First-principles data

Calculations on BN [No. 187] with DFT-HSE06 yield a computed minimum direct band gap of 5.861 eV. In the lab, BN (hexagonal (layered), P63/mmc) shows a smallest direct gap of 6.42 eV (film, 300 K, photocurrent excitation spectroscopy).

Calculations on Zn2MgO3 [No. 139] (+2.25% (001) biaxial strain) with DD-RSH-CAM yield a computed minimum direct band gap of 5.341 eV. Measurements on Zn2MgO3 (alloy, P63mc) find a band gap of 3.99 eV (film, optical transmission).

With M06-SX, we obtain for Sn4HfS10 [No. 12] a computed minimum direct band gap of 2.349 eV.

Calculations on Cs4H4TeS3 [No. 8] with DD-PBE0 yield a computed minimum direct band gap of 3.235 eV.